Simulation summary

We ran DFT-r2SCAN on Ta2CrB2 (P4/mbm) and found that its lattice constant a is 5.917 Å and its lattice constant c is 3.222 Å. Experimentally, it has a = 5.905, c = 3.231 Å (powder, experimental cell quoted from ICSD 613557).
When monoclinic InGa₇Sb₈ (Cm) is calculated with DFT-r2SCAN, the lattice constant a is 7.570 Å, the lattice constant b is 4.371 Å and the lattice constant c is 28.71 Å.
We ran DFT-HSE06 on As substituting for Sb (As_Sb) in trigonal CsCaSbBr₆ (P312) (x_As = 16.7%) and found that its lattice constant a is 7.421 Å, its lattice constant c is 8.088 Å, its mean distance from the doped site to its 6 nearest neighbours is 2.660 Å and its change in volume per atom is -0.955 %.
When Zr substituting for Ta (Zr_Ta) in MAX-phase Ta₂GaC (on 1 of 16 sublattice sites) is calculated with DFT-r2SCAN, the lattice constant a is 3.117 Å, the lattice constant c is 13.60 Å, the mean distance from the doped site to its 3 nearest neighbours is 2.265 Å and the change in volume per atom is 0.981 %.